In experiments on unstrained AgAlO2 (P63/mmc), the volume is 11.09 Å³/atom (diffraction). With r2SCAN meta-GGA, we obtain for delafossite silver aluminum oxide [R3̄m, no. 166] (-1.6% uniaxial strain parallel to [11̄00]) an average volume per atom of 10.9 Å3/atom.